Compound, Space group, System, Theory, Result, experiment
rhombohedral germanium monosulfide(112̄0) surface, "R3m, #160", 15.0-Å-thick slab, HSEsol, conduction band minimum below the vacuum level 4.0 eV, GeS (Pnma): electron affinity = 4.11 eV (photoemission ionisation energy minus band gap)
orthorhombic Hf₃TiO₈, "Immm, #71", -, PBE+U+D3(BJ), ΔH_mix relative to TiO₂ (P42/mnm) and HfO₂ (P42/mnm) 17.40 meV per atom, -